Computed values

At the LDA level, IrNiSi (space group F-43m) shows a cell volume per atom of 14 A^3/atom. At the PBE+U level, Gd6Cd8Zn15 (space group Fm-3m) shows a cell volume per atom of 21 A^3/atom. At the PET-MAD-S 1.6 (machine-learned potential) level, PbGe (space group P6$_3$mc) shows a cell volume per atom of 32 A^3/atom. According to MACE-MPA-0 (machine-learned potential), TiSi$_4$C$_5$ (space group R3m) has a cell volume per atom of 11 A^3/atom. At the PET-MAD-S 1.6 (machine-learned potential) level, KNaPbN$_2$ (space group P-4m2) shows a cell volume per atom of 21 A^3/atom. According to GFN1-xTB (tight binding), Ga$_4$Al$_2$P$_5$As (space group Cm) (+2% biaxial strain in the (001) plane) has a cell volume per atom of 23 A^3/atom. At the PET-OMAD-S (machine-learned potential) level, TiSiO$_4$ (space group Pmma) shows a cell volume per atom of 20 A^3/atom. In experiments on SiC (24-layer polytype, R3m) at ambient pressure, the volume is 10.37 Å³/atom (diffraction). According to PBE, 4H-SiC (at 4 GPa) has a cell volume per atom of 10 A^3/atom. At the MACE-MPA-0 (machine-learned potential) level, Li$_2$CuNbO$_4$ (space group P-6m2) shows a cell volume per atom of 12 A^3/atom. According to PET-MAD-S 1.6 (machine-learned potential), Hf$_2$NS (space group P4/mmm) has a cell volume per atom of 14 A^3/atom. In the lab, CdTe (F-43m) shows a volume of 34.01 Å³/atom (diffraction). At the PET-OMat-S (machine-learned potential) level, wurtzite CdTe (space group P63mc) shows a cell volume per atom of 36 A^3/atom. In the lab, CdSe (P63mc) shows a volume of 28.05 Å³/atom (diffraction). According to PET-MAD-S 1.6+D3(BJ) (machine-learned potential), CdSe (space group P3$_2$21) has a cell volume per atom of 25 A^3/atom. According to PET-MAD-S 1.6 (machine-learned potential), Sr$_2$TiTaO$_6$ (space group P4/mmm) (-0.75% biaxial strain in the (001) plane) has a cell volume per atom of 12 A^3/atom. According to EAM (force field), Fe$_2$CoNi$_2$ (space group I4mm) has a cell volume per atom of 11 A^3/atom. At the PBE level, ordered Sc$_{0.6}$In$_{0.4}$N (space group I4/mmm) (-1% biaxial strain in the (001) plane) shows a cell volume per atom of 12 A^3/atom. According to PET-MAD-S 1.6 (machine-learned potential), ordered Sn$_{0.5}$Ge$_{0.5}$ (space group P-3m1) has a cell volume per atom of 29 A^3/atom. According to PBE, ordered InP$_{0.6}$As$_{0.4}$ (space group Cm) has a cell volume per atom of 28 A^3/atom. At the PET-OMat-S (machine-learned potential) level, Al$_4$TiC$_4$ (space group P-3m1) (+1% uniaxial strain along [1-100]) shows a cell volume per atom of 11 A^3/atom. According to PBE+D3(BJ), Sn$_3$S$_2$Se$_4$ (space group P-3m1) (P-3m1 order with 33% unlike pairs) has a cell volume per atom of 25 A^3/atom. At the MACE-MPA-0+D3(BJ) (machine-learned potential) level, ScInO$_3$ (space group P6$_3$/mmc) shows a cell volume per atom of 13 A^3/atom. At the LDA level, BiCuSeO (space group P4/nmm) (at 4 GPa) shows a cell volume per atom of 16 A^3/atom. In experiments on unstrained Ba2InSbSe5 (Cmc21), the volume is 29.56 Å³/atom (153 K, diffraction). At the PBEsol level, Ba$_2$InSbSe$_5$ (space group Cmc2$_1$) (+2.25% uniaxial strain along [001]) shows a cell volume per atom of 29 A^3/atom. At the WC level, ordered TiSn$_{0.5}$Ge$_{0.5}$O$_4$ (space group Cmm2) shows a cell volume per atom of 11 A^3/atom. According to PET-OMat-S (machine-learned potential), RbGaO$_2$ (space group Fd-3m) (-2% biaxial strain in the (001) plane) has a cell volume per atom of 19 A^3/atom.